Simulation summary

| Crystal | Symmetry | System | Theory | Remark | Result | measured |
|---|---|---|---|---|---|---|
| hexagonal WNi7 | No. 187 | +3% [1-100] uniaxial strain | r2SCAN | - | cell length a 5.112 Å; unit-cell parameter c 4.037 Å; crystal density 11.04 g cm⁻³; mean distance to the closest neighbouring atom 2.462 Å; shortest Ni–neighbor distance in the first coordination shell 2.437 Å; longest Ni bond length in the first coordination shell 2.606 Å | - |
| trigonal CoIr2In3 | No. 164 | - | PET-OMat-S (machine-learned potential) | - | atomic volume 16.7 A^3/atom | - |
| orthorhombic PtCuAl2 | No. 44 | - | MACE-MPA-0 (machine-learned potential) | - | incompressibility 141 GPa | - |
| rhombohedral InGaZnO4 (IGZO) | No. 160 | -3% (11-20) biaxial strain | GAM | doubtful | orientationally averaged effective hole mass (harmonic average) 1.263 m_0 | - |
| tetragonal VCrPt6 | No. 123 | - | PBEsol | - | density of states N(E) averaged over approximately EF ± 0.2 eV 1.011 states/eV per atom; spin polarisation of the electronic states near the Fermi level 58.77 %; largest atomic spin magnetic moment 2.924 μ_B; volumetric magnetocrystalline anisotropy Kmc (positive for easy axis, negative for easy plane) -0.317 MJ/m³; atomic orbital magnetic moment (most magnetic element) 0.100 μ_B | - |
| monoclinic WInOBr4 | No. 12 | -1.5% (100) biaxial strain | r2SCAN+rVV10 | - | computed bandgap 0.00 eV | - |
| Ni2CoPb | F-43m | - | SevenNet-0 (machine-learned potential) | - | formation energy 0.27 eV per atom | - |
| rhombohedral Sc4IrAg2Zn | No. 166 | at 8 gigapascals | r2SCAN | - | atomic volume 17.4 A^3/atom | - |
| orthorhombic Cu2ZnGaTe4 | No. 39 | - | HSE06 | - | density of states N(E) averaged over approximately EF ± 0.4 eV 0.313 states/eV per atom | - |
| orthorhombic RhSn2 | No. 70 | - | PBEsol | - | formation energy -0.41 eV per atom | - |
| In3N2Sb | P31m | - | r2SCAN | - | computed bandgap 0.00 eV | - |
| orthorhombic Cu2HgGeS4 | No. 40 | - | PBEsol+D3(BJ) | - | density of states N(E) averaged over approximately EF ± 0.4 eV 0.350 states/eV per atom | - |
| cubic MnTiF6 (manganese hexafluorotitanate) | No. 225 | (111)-plane biaxial strain: -1.5%, cell clamped out of plane | r2SCAN | doubtful | CBM effective mass 3.20 m_0 | - |
| NbNi3Ge2 | P63/mmc | - | PET-OMat-S (machine-learned potential) | - | C44 47.92 GPa; Poisson's ratio (Voigt–Reuss–Hill average) 0.348; aggregate compressional wave velocity VP 5.446 km s⁻¹; vt (polycrystal) 2.629 km s⁻¹; Debye temperature from elastic wave velocities 372.3 K | - |
| cubic CrAlF6 | No. 225 | - | HLE17 | - | total magnetic moment per atom 0.37 Bohr magnetons per atom | - |
| Ba4AgAuO6 | Cmcm | at 15 GPa | r2SCAN | - | atomic volume 15.9 A^3/atom | Ba4AgAuO6 (Cmcm) at ambient pressure: volume = 18.22 Å³/atom (diffraction) |